henmilite Ca2Cu[B(OH)4]2(OH)4 (P-1): calculated and measured properties

Volume. Calculations give 8.23 Å³/atom with r²SCAN. Experiment gives 8.40 Å³/atom (298 K, diffraction).